Computed values

Calculations on orthorhombic B4Nb2ScV in Amm2 with PBEsol yield a computed E_gap of 0.00 eV. Calculations on cubic SiSn7 in P-43m with PBEsol yield an electronic density of states near the Fermi level (within about 0.4 eV) of 0.088 states/eV per atom and an alloy formation energy referenced to the Fd-3m phases of silicon and tin of 57.81 meV per atom. With revPBE, we obtain for the (001) surface of rutile SnO2 in P42/mnm (4.8 Å film) (remark: doubtful: it includes the strain energy of another functional's geometry) a specific surface energy of 1.74 J/m2. Calculations on an O substitutional on C (site 1 of 5) in triclinic BC5Hf3Ta3 in P1 (1 of 15 replaced) with r2SCAN yield an electronic density of states near the Fermi level (within about 0.4 eV) of 0.241 states/eV per atom. Calculations on the (110) surface of antifluorite Li2S in Fm-3m (6.0 Å film) with PBE yield a conduction band minimum below the vacuum level of 2.14 eV. Calculations on rhombohedral GaIn3PSb3 in R3m with PET-MAD-S 1.6 (machine-learned potential) yield a volume per atom of 30.9 Å³ per atom. With PBEsol+D3(BJ), we obtain for wurtzite aluminum antimonide (11-20) in P63mc (10.9 Å thick film) a conduction band minimum below the vacuum level of 3.97 eV. In the lab, AlSb (zincblende, F-43m) shows an electron affinity of 3.6 eV (300 K). With PBEsol, we obtain for stage-1 C6Li a volume per atom of 8.3 Å³ per atom. Calculations on a (110) film of Sc2BC2 (about 9 Å thick, with Be for the outermost Sc) with PBEsol yield a computed E_gap of 0.00 eV. With r²SCAN+rVV10, we obtain for the (11-20) surface of InAlP2 in R3m (4.0 Å film) a computed E_g^dir of 2.498 eV. In experiments on In0.5Al0.5P (zincblende random alloy, F-43m), the smallest direct gap is 2.6 eV (film, low-temperature optical absorption). With PBE, we obtain for rhombohedral Cl2CsO6Rb in R3m a compression modulus of 9 GPa. With PBE, we obtain for tetragonal PbSe5Sn4 (110) in I4/mmm (12.0 Å thick film) an ionisation energy of 4.05 eV. With r2SCAN, we obtain for neutral interstitial As in trigonal As2GaIn in P3m1 (36 atoms per supercell) a largest displacement magnitude among host-lattice atoms of 1.328 angstrom. With r2SCAN, we obtain for monoclinic As4Fe in C2/c a computed E_gap of 0.52 eV. Calculations on a sheet of 1T-chromium ditelluride (layer count 2) with vdW-DF-C09 yield a net magnetization of 0.82 μ_B/atom. With SevenNet-l3i5 (machine-learned potential), we obtain for Ir substituting for Co in Co in Fm-3m (1 in 27) a ΔE_sub of 0.08 eV. Calculations on a Ga substitutional on Al in monoclinic AlBMo in C2/c (1 of 10 replaced) with PET-MAD-S 1.6 (machine-learned potential) yield a ΔE_sub of 0.40 eV. With PBE, we obtain for a neutral Ge antisite on the Sn site (site 2 of 2) in monoclinic Ge2N4Sn in Pm (28-atom supercell, elemental reference states) a formation energy E_f of -1.31 eV. With PBE, we obtain for rhombohedral GeSi3 (11-20) in R3m (slab thickness 5.8 Å, H-passivated) (remark: doubtful: it includes the strain energy of another functional's geometry) a surface energy referenced to the bulk and molecular H2 of 0.080 J/m2. Calculations on rhombohedral Al2AsSb (11-20) in R3m (6.3 Å thick film) with SCAN (remark: doubtful: it includes the strain energy of another functional's geometry) yield a specific surface energy of 0.75 J/m2. With r2SCAN, we obtain for rhombohedral Cd4HgS5 in R3m a formation energy of -0.67 eV per atom. With revPBE+D3(BJ), we obtain for a neutral Se vacancy in a sheet of GaSe (36-atom cell, Se-rich) (remark: doubtful: it includes the strain energy of another functional's geometry) a formation energy E_f of 2.65 eV. With PBEsol, we obtain for the (111) surface of Ni in Fm-3m (10.0 Å film) a mean nearest-neighbor separation of 2.432 angstrom, a separation of the film's two opposite outermost atomic planes of 7.945 angstrom and a shortest interatomic distance of 2.428 angstrom. Calculations on monoclinic Al3GaIn2N6 in Cm with SCAN yield a volume per atom of 12.1 Å³ per atom.